Within MACE-MPA-0 (machine-learned potential), FeNi7 (space group Fm-3m) is found to have a lowest zone-centre optic mode frequency (negative when imaginary) of 133.8 cm^-1.
Within vdW-DF-cx, antifluorite CMg2 (+3% (001) biaxial strain, out-of-plane dimension fixed) is found to have a lowest zone-centre optic mode frequency (negative when imaginary) of 334.4 cm^-1.
BSi2P (space group I-42d) (at 2 GPa) was studied in vdW-DF3-opt1, where its lowest zone-centre optic mode frequency (negative when imaginary) equals 197.5 cm^-1.
Within r²SCAN, Pb3SeSn2Te4 (space group R-3m) (+1.6% (11-20) biaxial strain, out-of-plane dimension fixed) is found to have a lowest zone-centre optic mode frequency (negative when imaginary) of -46.09 cm^-1.
Within r²SCAN, AuCuPdSn2 (space group P3m1) is found to have a lowest zone-centre optic mode frequency (negative when imaginary) of 32.23 cm^-1.
Within GGA-PBEsol, KMg4As3 (space group P4/mmm) is found to have a lowest zone-centre optic mode frequency (negative when imaginary) of 39.51 cm^-1.
Within GGA-PBEsol, PW (space group I41md) is found to have a lowest zone-centre optic mode frequency (negative when imaginary) of 116.8 cm^-1, a basal-plane ρ_e-ph at room temperature of 27.30 micro-ohm cm, a c-axis electron-phonon resistivity at room temperature of 22.71 micro-ohm cm, a λ_e-ph of 0.635 and an electronic MFP λ_e (T = 300 K) of 4.710 nm. Experiment gives PW (Pnma) an electron–phonon coupling constant of 0.453 (single crystal, by McMillan's formula, McMillan formula). Experiment gives PW (orthorhombic MnP-type (B31), Pnma) a resistivity of 40 μΩ cm (single crystal, 295 K, four-probe resistivity).
Within GGA-PBEsol, Bi2IrLiO6 (space group R3) is found to have a lowest zone-centre optic mode frequency (negative when imaginary) of 94.87 cm^-1.
O8Sr3Ta2 (space group R-3m) (at the lattice parameters of Ba3Ta2O8) was studied in r²SCAN, where its lowest zone-centre optic mode frequency (negative when imaginary) equals -95.19 cm^-1, its one-third of the trace of the high-frequency dielectric tensor equals 3.190, its orientationally averaged refractive index in the long-wavelength limit equals 1.786 and its birefringence Δn (n_e − n_o) equals 0.030.
Within GGA-PBEsol, ordered In0.2Al0.8P0.2As0.8 (space group R3m) (under uniaxial strain of +1.5% in the [0001] direction, other dimensions fixed) is found to have a lowest zone-centre optic mode frequency (negative when imaginary) of 40.67 cm^-1.
Within r²SCAN, Zn2SiO4-III (space group Pnma) (+3% shear strain between [001] and [010]) is found to have a lowest zone-centre optic mode frequency (negative when imaginary) of 67.88 cm^-1.
ordered Ga0.8Al0.2As0.6Sb0.4 (space group R3m) (+1.2% equibiaxial strain in (10-10)) was studied in GGA-PBEsol, where its lowest zone-centre optic mode frequency (negative when imaginary) equals 36.29 cm^-1.